DFT results

La3Rh2(CN)2N [I4/mmm]; r2SCAN meta-GGA; volume: 14.6 Å³/atom
CuP [Cmcm]; r2SCAN meta-GGA; volume: 14.7 Å³/atom
KMn(PO4)2 [P-1]; r2SCAN+U; volume: 12.5 Å³/atom
SrAu2InAl [I-4m2]; r2SCAN meta-GGA; volume: 23.2 Å³/atom
calcium indium oxide (CaIn2O4) [Pnma]; r2SCAN meta-GGA; volume: 12.6 Å³/atom
Na2CrPuS4 [P2/m]; r2SCAN meta-GGA; volume: 20.8 Å³/atom
MoPd6Ga [P4/mmm]; r2SCAN meta-GGA; volume: 14.8 Å³/atom
Rb3K2InBr6 [C2/m]; r2SCAN+rVV10; volume: 37.6 Å³/atom
V2MoFe [P4/mmm]; r2SCAN meta-GGA; volume: 13.5 Å³/atom
Cu2AsTe4 [P-42m]; r2SCAN+rVV10; volume: 27.6 Å³/atom
Pd3Zn [Pmmn]; r2SCAN meta-GGA; volume: 14.6 Å³/atom
Cs2V4O9 [I-42d]; r2SCAN+U; volume: 16.7 Å³/atom
PbCuAs2O7 [P2_1/c]; r2SCAN meta-GGA; volume: 13.9 Å³/atom
K2PtRh2O6 [C2/m]; r2SCAN meta-GGA; volume: 13.7 Å³/atom
K2PuSbTe4 [P2/m]; r2SCAN+rVV10; volume: 35.9 Å³/atom
LuNiAl [P-62m]; r2SCAN meta-GGA; volume: 17.0 Å³/atom
CuCd2V2O8 [P-1]; r2SCAN meta-GGA; volume: 13.1 Å³/atom
Na5Os3O12 [P31m]; r2SCAN meta-GGA; volume: 12.3 Å³/atom
AgIn5Sn [C2/c]; r2SCAN meta-GGA; volume: 25.6 Å³/atom
Sn2W3Cl14 [P1]; r2SCAN+U+rVV10; volume: 26.8 Å³/atom
Rb2LiPuI5 [Cmc2_1]; r2SCAN+U; volume: 42.8 Å³/atom
Na3Sr2EuBiP2 [Amm2]; r2SCAN+rVV10; volume: 26.9 Å³/atom
Y2MgNi2 [Cmmm]; r2SCAN meta-GGA; volume: 20.9 Å³/atom
Mg2Ni3In3 [P6_3/mcm]; r2SCAN meta-GGA; volume: 16.6 Å³/atom
Zr6PtGe2 [P-62m]; r2SCAN meta-GGA; volume: 20.4 Å³/atom
Ba2Co5P4 [C2/m]; r2SCAN meta-GGA; volume: 16.6 Å³/atom
LiCrGeTe3 [P21/m]; r2SCAN+rVV10; volume: 25.2 Å³/atom
V6MnGa5 [Cmmm]; r2SCAN meta-GGA; volume: 14.1 Å³/atom
CeMg2Ni9 [R-3m]; r2SCAN meta-GGA; volume: 13.1 Å³/atom
CuZr2Se4 [Fd-3m]; r2SCAN meta-GGA; volume: 23.1 Å³/atom
BGSe (BaGa4Se7) [Pc]; r2SCAN+rVV10; volume: 26.2 Å³/atom; vs expt.: volume 26.01 Å³/atom (93 K, diffraction)
BaAc2ZnO5 [I4/mcm]; r2SCAN meta-GGA; volume: 16.5 Å³/atom